Calculated properties

EAM (force field) run on hcp Fe [P63/mmc] finished: volume = 11.9 Å³ per atom; vs observed: Fe (Im-3m): volume = 11.70 Å³/atom (8 K, diffraction)